Calculated properties

Compound & Space group & Case & observed & Functional & Remark & Result \\
\hline
CaH2 & Fm-3m & - & - & DFT (r2SCAN) & - & magnetic moment 0.00 μB/atom \\
PaPtP (protactinium platinum phosphide) & P63/mmc & - & - & PBEsol, from the Fermi surface & - & mean plasma frequency 1.59 eV \\
chalcopyrite ZnGeAs2 & I-42d & - & highest zone-centre phonon = 276 cm⁻¹ (room-temperature micro-Raman) & r²SCAN+rVV10 & without LO-TO splitting & highest zone-center phonon 275 cm-1 \\
HfZrS & P-3m1 & - & - & DFT (r2SCAN) & - & volume 19.9 Å³/atom \\
potassium octafluorotantalate & P63mc & - & - & hybrid DFT (HSE06) & - & calculated least direct gap 6.14 eV; calculated band gap with spin-orbit coupling 6.08 eV; density 3.90 g/cm³; energy above competing phases -2 meV/atom \\
monoclinic silver carbonate & - & - & - & r²SCAN+D4, averaged at 300 K & - & mean hole mass 1.23 mₑ \\
TaKB2O6 & R-3 & temperature: 300 & - & Boltzmann equation in PET-MAD, on a structure that the potential relaxed and DFT didn't & - & mean lattice thermal conductivity at 300 K by the Boltzmann equation in a learned potential 2.65 W/(m K); lattice thermal conductivity in its best direction at 300 K by the Boltzmann equation in a learned potential 3.47 W/(m K); lattice thermal conductivity in its worst direction at 300 K by the Boltzmann equation in a learned potential 1.01 W/(m K); ratio of the best direction's lattice thermal conductivity to the worst's at 300 K by the Boltzmann equation in a learned potential 3.42; mean lattice thermal conductivity with one isotope of each element at 300 K by the Boltzmann equation in a learned potential 2.68 W/(m K); mean width of the phonons, as a share of their frequency, at 300 K by the Boltzmann equation in a learned potential 4.0 % \\
Th-Co-Ir-Be compound Th3Co2IrBe3 & P-62m & - & - & DFT (r2SCAN) & - & magnetic moment 0.00 μB/atom \\
S2O5 & P-1 & - & - & hybrid DFT (HSE06) & - & calculated band gap 6.30 eV \\
RaBaS2 (radium barium sulfide) & R-3m & - & - & r²SCAN, averaged at 300 K & - & mean hole mass 1.01 mₑ \\
YC & C2/m & - & - & DFT (r2SCAN) & - & formation energy -0.36 eV/atom \\
Hf-Nb-Co-Ga compound HfNbCo3Ga & R3m & - & - & DFT (r2SCAN) & - & volume 14.1 Å³/atom \\
Mg3Pd4Pb & Im-3m & - & - & DFT (r2SCAN) & - & formation energy -0.59 eV/atom \\
GaSbO4 & I41md & - & - & r²SCAN+rVV10 with independent particles and HSE06's gap & - & electronic permittivity by independent particles 3.75; Abbe number 35.8; spread of the onset of absorption between polarisations 0.88 eV; limiting solar efficiency of a film 500 nm thick 0.8 %; absorption coefficient at 589 nm 0.00 per μm \\
KNa2B3F12 & C222 & - & - & r²SCAN+rVV10 & - & calculated least direct gap 8.58 eV \\
Li5Sn6 & Immm & - & - & r²SCAN+rVV10 & - & magnetic moment 0.00 μB/atom \\